Calculated properties

β-gallia(100) surface, thickness t = 11.9 Å by DFT (PBE) (remark: doubtful: it includes the strain energy of another functional's geometry) => surface energy 0.50 J/m²
alpha-tin(II) sulfide(110) surface, thickness t = 5.7 Å by DFT (PBE) => theoretical lowest direct bandgap 1.140 eV; vs lab value: bulk SnS (orthorhombic puckered-layer (Pmcn), Pnma): smallest direct gap 1.28 eV (300 K, polarized reflection/transmission)
rock-salt europium(II) oxide by PBE+U => max. atomic spin moment m_s 6.847 Bohr magnetons; vs lab value: ordered moment 6.9 μB (rock salt, for Eu)
antifluorite lithia(111) surface, thickness t = 10.6 Å by DFT (PBEsol) => surface energy 0.61 J/m²